With DFT (r2SCAN), we obtain for MgZnSiO$_{4}$ (C2/m) an electron effective mass of 0.38 mₑ.
Calculations on a sheet of I-Cu2WS4 (I-42m) (2 layers) with HSE03 yield a computed E$_{g}$ of 2.27 eV. Experimentally, bulk Cu2WS4 (I-42m) has a band gap of 2.1 eV (powder, diffuse reflectance).
Calculations on the (001) surface of rock-salt SnTe (Fm-3m) (12.8 Å film) with HSEsol (remark: doubtful: the step to a band edge, which was taken from another method's bands, may not hold here) yield an IP of 4.46 eV.
With DFT (r2SCAN), we obtain for MoSeTe (P$\bar{3}$m1) (at a (0001) biaxial strain of +1.2%, indices referred to the ordered structure's axes) a computed width of the largest electronic gap close to E$_{F}$ of 0.528 eV and a computed highest occupied to lowest unoccupied eigenvalue gap of 0.528 eV.
Calculations on neutral antisite P on the Al sublattice in 2H-AlP (supercell size: 48 atoms, chemical potential limit: P-rich) with DFT-PBE (remark: doubtful: it includes the strain energy of another functional's geometry) yield an E$_{f}$ of 1.61 eV.
With DFT-PBE, we obtain for Al substituting for Si in MgHfSi2O7 (C2) (1 in 6) a substitution energy of 2.24 eV.
Calculations on a (001)-oriented surface of SnGe (Pmma) (slab thickness 6.2 Å, H-passivated) with r2SCAN+SOC yield an IP of 5.00 eV.
With DFT (r2SCAN), we obtain for Sb incorporated on the Si sublattice (site 4 of 4) in Ta$_{3}$NbSi$_{4}$C$_{8}$ (P3m1) (8.33% Sb-doped) a density of electronic states g(E) within roughly 0.4 eV on either side of the Fermi level of 0.196 states/eV per atom.
Calculations on Ge$_{4}$SOSeTe (Pm) with DFT (r2SCAN) yield a harmonic mean of the directional hole effective masses of 0.426 mₑ.
With PBE+D3(BJ), we obtain for a (001)-oriented surface of GeSiO$_{4}$ (C2) (6.3 Å thick layer) (remark: doubtful: it includes the strain energy of another functional's geometry) a specific surface energy of 1.29 J/m^2.
With DFT-PBEsol, we obtain for a (100)-oriented surface of RbLiS (P4/nmm) (8.7 Å thick layer) an E$_{vac}$ − E$_{CBM}$ of 1.53 eV.
Calculations on a two-dimensional structure of GeS$_{2}$ with DFT (LDA) yield an E$_{vac}$ − E$_{CBM}$ of 4.29 eV.
Calculations on ZnWO$_{4}$ (C2/c) with r2SCAN+rVV10 yield a computed E$_{g}$ of 3.53 eV.
Calculations on the (010) surface of MgCdZn2S4 (Cm) (7.8 Å film) with DFT (r2SCAN) yield a computed E$_{g}$ of 3.03 eV.
Calculations on a two-dimensional structure of BiSbSeTe$_{2}$ (C2/m) (thickness 1 layer) with PBE+D3(BJ) yield an E$_{vac}$ − E$_{CBM}$ of 4.34 eV.
With r2SCAN+D3(BJ), we obtain for orthorhombic Sb2Se3 (Pnma) a computed minimum direct band gap of 1.029 eV. Measurements on it find a smallest direct gap of 1.17 eV (orthorhombic, 298 K).